hybrid DFT (HSE06) predicts that Y2S2Te (I4/mmm) has a theoretical E_g of 1.3 eV.

MACE-MPA-0 (machine-learned potential) gives Er₃GaO (Pm3̄m) a longitudinal wave velocity of the polycrystalline aggregate of 3.984 km s⁻¹, a S-wave velocity of the polycrystalline material of 2.238 km s⁻¹ and a θ_D from elastic constants of 271.2 K.

Measurements on C20H12N4S4 (C2/c) at ambient pressure find a volume of 11.37 Å³/atom (293 K, diffraction). PET-OMat-S+D3(BJ) (machine-learned potential) gives C₂₀H₁₂N₄S₄ (C2/c) (at 3 GPa) a cell volume per atom of 10 Å3/atom.

BEEF-vdW predicts that La2Mn3ZnSn4 (P-4m2) (remark: not the ground state) has a near-Fermi-level density of states (DOS, window half-width ≈ 0.2 eV) of 0.666 states/eV per atom, a degree of spin polarisation around E_F of -43.70 % and a highest spin moment of any atom of 3.491 μ_B.

DFT (LDA) predicts that HfTiVS₆ (P3m1) has a net magnetization of 0.1 μB per atom.

LDA (VWN) predicts that Sc₂AgZn (Cmcm) has a near-Fermi-level density of states (DOS, window half-width ≈ 0.2 eV) of 0.926 states/eV per atom.

DFT (r2SCAN) predicts that MgNa₂SnS₄ (I4̄) has a static k value of 7.

DFT-PBEsol gives CaAu5Si2 (Immm) a cell volume per atom of 19 Å3/atom.